Calculated properties

Formula	Space group	System	Theory	Result	lab value
monoclinic YInSc₂Al₂N₆	Cm, #8	+1.5% shear, axes [001] and [010]	r2SCAN	computed lowest direct bandgap 1.944 eV	-
Cd4MgTe5	I-4m2	-	TASK	computed lowest direct bandgap 2.261 eV	-
K3H2F	I4/mmm	-	evGW0@r2SCAN	computed lowest direct bandgap 7.500 eV	-
monoclinic CuSn₂GaO₄	C2/m, #12	uniaxially strained by +3% along [001], zero transverse strain	PBEsol	computed lowest direct bandgap 1.230 eV	-
PbTi2O5	Pmmn	at 3 GPa	HSE06	computed lowest direct bandgap 3.568 eV	-
monoclinic AlB₂N₃	Cm, #8	-3% [100] uniaxial strain	vdW-DF-cx	computed lowest direct bandgap 3.190 eV	-
cubic ordered Ge₀.₅Si₂.₅N₄	F-43m, #216	-	RS-DDH	computed lowest direct bandgap 5.242 eV	-
tetragonal zinc cyanamide (ZnCN₂)	I-42d, #122	uniaxially strained by -1.5% along [110], zero transverse strain	DD-r2SCANH	computed lowest direct bandgap 6.561 eV	-
CaGeF6	Fm-3m	on the lattice of CaTiF6	GLLB-SC	computed lowest direct bandgap 10.79 eV	-
tetragonal ordered Sr₀.₅Ca₀.₅O	I4₁/amd, #141	+1.5% [110] uniaxial strain	HSE06	computed lowest direct bandgap 4.977 eV	-
tetragonal MgZnCdHgSe₄	I-4, #82	-	HSE06	computed lowest direct bandgap 1.647 eV	-
orthorhombic Be₂Zn₂STe₃	Pmm2, #25	-	HISS	computed lowest direct bandgap 2.628 eV; hole effective mass (harmonic mean over directions) 0.318 m₀; arithmetic mean of the Voigt and Reuss shear moduli 36.39 GPa; Young's modulus (Voigt–Reuss–Hill average) 91.65 GPa; Poisson's ratio (Voigt–Reuss–Hill average) 0.259; polycrystalline longitudinal sound velocity 4.692 km s⁻¹	-
yavapaiite-type BaZrP₂O₈	-	-	RS-DDH	computed lowest direct bandgap 7.858 eV	-
monoclinic ordered CdBr₁.₅Cl₁.₅	C2, #5	at a pressure of 0.5 GPa	TASK	computed lowest direct bandgap 3.302 eV	-
monoclinic Na₂YBiO₄	P2/m, #10	at a pressure of 7.5 GPa	GW (G₀W₀@LDA)	computed lowest direct bandgap 3.839 eV	-
trigonal IrSF	P3m1, #156	at a pressure of 4 GPa	evGW0@r2SCAN	computed lowest direct bandgap 3.132 eV	-
NaBiHf2O6	Imm2	+2% uniaxial strain along [001], other dimensions held	HISS+SOC	computed lowest direct bandgap 4.921 eV; energy relative to the unstrained structure 3.188 meV per atom; uniaxial stress (+ tensile, − compressive) 3.876 GPa	-
rhombohedral HgIn₄P₄Se	R3m, #160	-	DD-r2SCANH+SOC	computed lowest direct bandgap 1.020 eV	-
Ba2GeSe4	Ama2	-	HISS	computed lowest direct bandgap 3.288 eV	-
monoclinic K₂ZrCl₂I₄	C2/m, #12	-	GW (G₀W₀@PBEsol)	computed lowest direct bandgap 3.606 eV	-
orthorhombic ScAl₂N₃	Cmc2₁, #36	-	HSE06	computed lowest direct bandgap 4.319 eV	-
rhombohedral CaMgPH	R-3m, #166	-	r2SCAN+D4	computed lowest direct bandgap 2.676 eV	-
YNbO4	I41/amd	+3% shear strain between [100] and [001]	r2SCAN	computed lowest direct bandgap 4.604 eV	unstrained YNbO4 (C2/c): band gap = 4.1 eV
cubic KLiO	F-43m, #216	-	SOGGA	computed lowest direct bandgap 2.661 eV	-
tetragonal Zn₂SnSiN₄	I-4, #82	-	DD-RSH-CAM+SOC	computed lowest direct bandgap 3.362 eV	-
rock-salt strontium oxide	Fm-3m, #225	+2.4% biaxial strain parallel to (110)	HSE12s	computed lowest direct bandgap 5.093 eV	unstrained SrO (NaCl type, Fm-3m): smallest direct gap = 5.79 eV (single crystal, 2 K, direct gap at X point)
rhombohedral Mg₃Ga₂O₆	R3m, #160	-2.4% (0001) biaxial strain, out-of-plane dimension fixed	r2SCANh	computed lowest direct bandgap 4.628 eV	-
tetragonal zinc silicate (Zn₂SiO₄)	I-42d, #122	at a pressure of 3 GPa	DD-r2SCANH	computed lowest direct bandgap 6.601 eV	Zn2SiO4 (willemite, R-3) at ambient pressure: band gap = 5.4 eV
cubic Sr₆SnPbNF	F-43m, #216	-	HSE06	computed lowest direct bandgap 0.343 eV	-
GeBiTe2Se	C2	-0.5% biaxial strain in the (001) plane	HSE06+D3(BJ)	computed lowest direct bandgap 0.488 eV; energy relative to the unstrained structure 0.371 meV per atom; mean in-plane stress σ∥ (positive = tensile) -0.398 GPa	-
trigonal Sr₃Ag₂Mg₂P₄	P-3m1, #164	-1% biaxial strain parallel to (10-10)	HSE06	computed lowest direct bandgap 1.338 eV; energy relative to the unstrained structure 1.778 meV per atom; mean in-plane stress σ∥ (positive = tensile) -1.240 GPa	-
zircon-type lutetium phosphate	-	at a pressure of 8 GPa	HSE06	computed lowest direct bandgap 8.410 eV	LuPO4 (I41/amd) at ambient pressure: optical gap = 8.6 eV (host exciton creation energy)